First-principles data

PBEsol gives C1 Si1 (R3m) (+2% biaxial strain in the (111) plane) an a of 3.144 Å and a c-axis lattice parameter of 7.519 Å. PBE predicts that c-BN has an a of 3.625 Å. Measurements on it find a = 3.615 Å (zinc blende, high-pressure form). r²SCAN gives the P_Se defect (site 2 of 2) in Cd3 Se1 Te2 (P3m1) (1 out of 6) an a of 4.503 Å, a c-axis lattice parameter of 22.41 Å, an average bond length at the dopant site (4 nearest neighbors) of 2.526 Å and a change in cell volume per atom of -0.899 %. r²SCAN predicts that B4 La1 Lu1 Rh6 (P6/mmm) has an a of 5.400 Å and a c-axis lattice parameter of 6.311 Å. PBEsol gives ordered AlP₀.₂As₀.₈ (R3m) an a of 3.990 Å and a c-axis lattice parameter of 48.86 Å. LDA predicts that WMoB4 (R3m) has an a of 2.987 Å and a c-axis lattice parameter of 20.79 Å. PBE predicts that CaAgCoAs2 (I-4m2) has an a of 4.182 Å and a c-axis lattice parameter of 10.94 Å. PBEsol predicts that the Sb_Ge defect in ordered Ge₀.₁₂₅Si₀.₈₇₅ (P-42m) (1-in-4 doping, with -2.25% equibiaxial strain parallel to (001)) has an a of 5.335 Å, a c-axis lattice parameter of 5.625 Å, an average bond length at the dopant site (4 nearest neighbors) of 2.546 Å and a change in cell volume per atom of 0.920 %. PBE predicts that monoclinic BiSbO₄ has an a of 12.16 Å, a unit-cell edge length b of 4.971 Å, a c-axis lattice parameter of 5.645 Å and a lattice angle β of the conventional cell of 103.6 degrees. Measurements on it find b = 4.889 Å (powder XRD, on the paper's own axes). PBE predicts that Te1 Y1 (P6₃/mmc) has an a of 4.233 Å, a c-axis lattice parameter of 7.608 Å, a volumetric mass density of 6.090 g/cm3, a mean NN distance of 3.097 Å and a shortest interatomic distance d_min of 3.097 Å. r²SCAN gives the Lu_Ca defect in C1 Ca2 O6 Si1 (R32) (1 out of 8) an a of 5.213 Å, a c-axis lattice parameter of 16.76 Å, an average bond length at the dopant site (6 nearest neighbors) of 2.254 Å and a change in cell volume per atom of -0.077 %. PBEsol gives the Se_Sb defect (next to 2 Ga and 2 In) in ordered In₀.₅Ga₀.₅Sb (P1) (1 out of 18) an a of 6.318 Å, a unit-cell edge length b of 7.712 Å, a c-axis lattice parameter of 8.930 Å, an average bond length at the dopant site (4 nearest neighbors) of 2.696 Å and a change in cell volume per atom of -0.213 %. PBE gives the Se_As defect in As1 Bi3 Ga4 (Amm2) (1 out of 4) an a of 4.469 Å, a unit-cell edge length b of 8.923 Å, a c-axis lattice parameter of 12.59 Å, an average bond length at the dopant site (4 nearest neighbors) of 2.722 Å and a change in cell volume per atom of 1.262 %. PBE gives Ni (R-3m) (+1.6% biaxial strain in the (111) plane) an a of 2.526 Å and a c-axis lattice parameter of 6.031 Å. rev-vdW-DF2 gives B3 N1 P2 (Cmcm) an a of 8.959 Å, a unit-cell edge length b of 5.163 Å, a c-axis lattice parameter of 6.872 Å, a volumetric mass density of 2.265 g/cm3, a mean NN distance of 1.594 Å and an average interlayer distance d of 3.436 Å. PBEsol gives the P_Si defect (site 4 of 6) in Ge5 Si6 Sn1 (P3m1) (1 out of 18) an a of 3.977 Å, a c-axis lattice parameter of 19.42 Å, an average bond length at the dopant site (4 nearest neighbors) of 2.477 Å and a change in cell volume per atom of -0.178 %.